compound	symmetry	case	functional	remark	result	experimental value
tin monoxide (SnO)	Cmce	initial space group Cmc21	r²SCAN+rVV10	-	ΔE relative to Cmce (form 1) 0.000 meV/atom	-
manganese iron phosphide (MnFeP₂)	Cc	-	PET-OMat-S (machine-learned potential)	-	Voigt–Reuss–Hill shear modulus 114.7 GPa; Hill-averaged Young's modulus 281.8 GPa; maximum zone-centre vibrational frequency of the computational cell 423.5 1/cm; energy relative to the Pmn21 ordering -6.931 meV/atom	-
Er-Ag-Sn compound ErAgSn	F4̄3m	-	SevenNet-0 (machine-learned potential)	-	Voigt–Reuss–Hill shear modulus 18.31 GPa; Hill-averaged Young's modulus 50.69 GPa; elastic tensor component C11 92.91 GPa; elastic tensor component C12 62.62 GPa; elastic tensor component C44 20.79 GPa; Poisson's ratio from the Hill-averaged bulk and shear moduli 0.384	-
Na₂H₂PCl	Pm	-	PBE+SOC	doubtful: it includes the strain energy of another functional's geometry	formation energy -0.7 eV/atom	-
Mg₂SnGeO₆	R3	constrained to the Mg₂TiGeO₆ lattice	GW (G₀W₀@PBEsol)	-	calculated energy gap 5.5 eV	-
bismuth manganite (BiMnO₃)	R3m	biaxially strained by -2% in the (112̄0) plane	PET-OMat-S (machine-learned potential)	-	V/N 13 Å³/atom	-
cadmium indium gallium selenide (CdInGaSe₄)	I4̄	biaxially strained by -4.5% in the (110) plane	GLLB-SC	-	m_e* 0.14 m_0	-
LaSbN2I2	Pmm2	at 4 GPa	PBE+D3(BJ)	-	a 3.786 angstrom; unit-cell edge length b 4.086 angstrom; cell parameter along the c axis 9.384 angstrom; calculated density 6.206 g/cm^3; nearest-neighbor distance averaged over all atoms 2.469 angstrom; shortest Sb–neighbor distance in the first coordination shell 2.102 angstrom	-
rock-salt germanium carbide	-	-	PBE	-	a 4.392 angstrom; calculated density 6.635 g/cm^3; nearest-neighbor distance averaged over all atoms 2.196 angstrom	-
manganese cobalt phosphide (MnCoP)	Pnma	biaxially strained by -0.5% in the (100) plane	PBEsol	-	V/N 11 Å³/atom	unstrained MnCoP (Pnma): volume 11.68 Å³/atom (diffraction)
SnSi₂O₆	C2	biaxially strained by -0.75% in the (001) plane	optB88-vdW	-	V/N 14 Å³/atom	-
Heusler YbAu₂In	-	-	TPSS	4f levels left out	calculated energy gap 0.0 eV	-